With GGA-PBEsol, we obtain for Ag2MnF4 (I4/mmm, tetragonal) (same cell size and shape as K2MnF4) a mean nearest-neighbour (NN) spacing of 2.158 angstrom and a mean Ag-site bond distance (CN = 9) of 2.887 angstrom.
Calculations on Sb4S3Te3 (C2/m, monoclinic) (ε_biax = -1.5% in the (100) plane) with MACE-MPA-0+D3(BJ) (machine-learned potential) yield a V/N of 28.2 Å3/atom.
With GGA-PBEsol, we obtain for YSc2InN4 (Cm, monoclinic) (uniaxial strain ∥ [100]: +1.5%, transverse dimensions constant) (remark: doubtful) an effective mass of electrons of 0.41 mₑ.
With PET-OMat-S (machine-learned potential), we obtain for CdHgZn3Te5 (Cm) a formation energy of -0.40 eV atom⁻¹.
Calculations on In4Ga2PNAs4 (C222) with LDA yield a V/N of 23.0 Å3/atom.
Calculations on platinum(IV) sulfide (P-3m1, trigonal) with GFN1-xTB (tight binding) (remark: without LO-TO splitting) yield a highest phonon wavenumber at q = 0 (without LO–TO splitting) of 270 cm^-1. Experiment gives PtS2 (P-3m1) a highest zone-centre phonon of 343 cm⁻¹ (film, Raman).
With PBE+U, we obtain for RbNiZrF7 (Cmcm, orthorhombic) a maximum spin magnetic moment on a single atom of 1.860 μB.
Calculations on titanium mononitride (ε_biax = -0.75% in the (001) plane) with PET-OMat-S (machine-learned potential) yield a strain energy of 2.002 meV per atom and a half-trace of the in-plane stress tensor (compression negative) of -4.593 GPa.
With GGA-PBE, we obtain for AgAl3 (P4/mmm, tetragonal) (remark: without LO-TO splitting) a highest phonon wavenumber at q = 0 (without LO–TO splitting) of 287 cm^-1.
Calculations on Sn2SiGeO8 (Pmmm, orthorhombic) (ε_biax = -0.5% in the (001) plane) with AM05 yield an effective mass of electrons of 0.19 mₑ.
Calculations on Pb6SSe5 (C2/m, monoclinic) (at p = 2 GPa) with GGA-PBE yield a V/N of 28.5 Å3/atom.
With rev-vdW-DF2, we obtain for WMoO6 (P21/m, monoclinic) a shortest center-to-vertex distance in the O coordination polyhedron of 1.683 angstrom and a d_max from O to its first coordination shell of 2.033 angstrom.
Calculations on VReSe4 (P-6m2) (at 6 GPa) with rev-vdW-DF2 yield a change in cell volume of -10.09 %.
With MACE-MPA-0 (machine-learned potential), we obtain for KFe2BiAs (I4mm, tetragonal) an elastic stiffness c11 of 38.19 GPa, an elastic stiffness c12 of 40.66 GPa, an elastic stiffness c13 of 20.26 GPa, an elastic stiffness c33 of 43.10 GPa and an elastic stiffness c44 of 14.83 GPa.
With rev-vdW-DF2, we obtain for an atomically thin sheet of GeSb2Se4 (biaxially strained in plane by +0.8%) a strain energy of 0.899 meV per atom and a mean in-plane stress (σxx + σyy)/2 (negative in compression) of 0.876 N/m.
Calculations on In2AlGaTe6 (P1, triclinic) with GGA-PBE yield an effective mass of electrons of 0.17 mₑ.